We ran PBE on Rb2CaSnBr6 (space group P4/mmm) (on the lattice of Rb2PbSnBr6) and found that its electron effective mass is 0.23 m_e.
When W3AlC2 (space group P63/mmc) (on the lattice of Ta3AlC2) is calculated with PBE, the mean distance to the nearest neighbour is 2.283 Å and the mean distance from the W site to its first shell of neighbours is 2.177 Å.
We ran CHGNet 0.3.0 (machine-learned potential) on ordered W0.75Mo0.25O3 (space group Pmmm) (+1% uniaxial strain along [100]) and found that its energy relative to the unstrained cell is 2.190 meV/atom and its uniaxial stress, positive in tension is 5.032 GPa.
When 4H-zinc sulphide (space group P63mc) (-0.75% biaxial strain in the (0001) plane) is calculated with LDA, the volume is 18.5 Å³/atom. Measurements on unstrained ZnS (4-layer polytype, P63mc) find a volume of 19.81 Å³/atom (diffraction).
We ran PBEsol on Nb2WCN2 (space group Pm) and found that its calculated band gap is 0.00 eV.
When Hg4SSeTe2 (space group R3m) (on the lattice of Cd4SSeTe2) is calculated with PBEsol, the calculated band gap is 0.00 eV.
We ran PBEsol on ordered Hf0.5Zr0.5Mo2N3 (space group P3m1) (remark: doubtful: it includes the strain energy of another functional's geometry) and found that its formation energy is -0.89 eV/atom.
We ran r²SCAN on YInF6 (space group P4/mmm) (+0.75% biaxial strain in the (110) plane) and found that its volume is 19.3 Å³/atom.
We ran PBE on ordered CsI0.5Br0.5 (space group Fm-3m) (+0.8% biaxial strain in the (001) plane) and found that its lowest optical phonon at the zone centre (negative if imaginary) is 42.70 cm⁻¹.
We ran r2SCAN+D3(BJ) on 1T-SnSSe (+3.6% uniaxial strain along [11-20]) (remark: without LO-TO splitting) and found that its highest zone-center phonon is 311 cm-1.
We ran PBEsol on silver antimonate (space group R-3c) and found that its formation energy is -0.95 eV/atom.
We ran Stillinger-Weber (force field) on a two-dimensional crystal of ordered W0.5Mo0.5S2 (remark: without LO-TO splitting) and found that its highest zone-center phonon is 498 cm-1.